First-principles data

Compound	Symmetry	Case	Theory	Remark	Result	experimental value
SnPF₇	P1	V_F, site at 0.54 0.92 0.87, multiplicity 1, Wyckoff letter a	r²SCAN+rVV10 with HSE06 band edges	further charges may be stable	emission width at 300 K (hole capture at charge -1) 0.74 eV	-
Si	-	nearest-neighbor Cᵢ–Nᵢ pair	HSE06	at or just beyond a band edge in HSE06	transition level above valence band (+1/0) -0.10 eV; transition level below conduction band (+1/0) 1.24 eV	-
V2C	Pbcn	neutral C vacancy, C-rich	r²SCAN	-	unrelaxed formation energy 2.88 eV; change of net moment 0.0 μB	-
luzonite-type Ga₀.₇₅Al₀.₂₅As	-	V_Ga	HSE06	-	emission width at 300 K (electron capture at charge -1) 0.27 eV	-
GaInZn₃O₆	R3m	Ga_In, growth conditions giving the lowest defect formation energy	r²SCAN with HSE06 band edges	-	formation energy with Fermi level in mid gap 0.47 eV	-
Ta₅Se₈	C2/m	(201̄) face, terminated by a half-occupied layer of Ta over Se	r²SCAN	-	surface energy 0.6 J/m2	-
Ir₂Ba₅O₁₀	C222₁	(010) face, terminated by Ba (out of Ba₃Ir₂) over O, 4 O, Ba₂Ir₂ (out of Ba₃Ir₂) and 2 O	r²SCAN	-	moment within spheres of topmost atoms (Ir) 0.73 μB	-
YAgMgF6	P42nm	interstitial H	HSE06	-	transition level above valence band (+1/-1) 2.97 eV; transition level below conduction band (+1/-1) 1.96 eV	-
β-Ga2O3	C2/m	F on O's site next to S on O's site	HSE06	the host may rearrange around F_O–S_O(+5); F_O–S_O(+5) may not be converged	metastable transition level above valence band (+5/+4) 1.57 eV; metastable transition level below conduction band (+5/+4) 2.61 eV	-
monoclinic ZrO2	P21/c	Mg on Zr's site next to a vacancy of O	r²SCAN	the host may rearrange around Mg_Zr–v_O(+2)	binding energy (positive if they attract) (Mg_Zr(0) + v_O(+2) → Mg_Zr–v_O(+2)) 0.99 eV	-
GaAlN2	Pmc21	interstitial N, in the growth that favours it most	r²SCAN with HSE06 band edges	further charges may be stable	formation energy with Fermi level in mid gap 5.72 eV	-
Ni₃Si₀.₇₅Fe₀.₂₅	Pm3̄m	chemically disordered alloy	r²SCAN	-	mixing energy 19.6 meV/atom; interaction parameter 0.419 eV per shared site; net spin moment 0.41 μB/atom; density 8.33 g/cm³; volume above Vegard's law 0.1 %	-
GaZr₂P₃O₁₂	R3̄c	(011̄2) face, terminated by a half-occupied layer of GaO₂ over PO₂, from the bulk band edges	r²SCAN	-	electron affinity 2.8 eV	-
Cu2BeSiS4	I-42m	Be on Cu's site, in the growth that favours it most	r²SCAN with HSE06 band edges	-	formation energy with Fermi level at valence band top (charge +1) -0.17 eV; formation energy with Fermi level at valence band top (charge -1) 4.37 eV	-
ScBa₂O₃F	I4mm	V_Ba, site at 0 0 0, multiplicity 2, Wyckoff letter a	DD-RSH-CAM	-	transition level above valence band (-1/-2) 2.06 eV; transition level below conduction band (-1/-2) 4.45 eV	-
AgYbSi	P6̄2m	-	r²SCAN	-	volume 20 Å³/atom	volume = 19.04 Å³/atom (diffraction)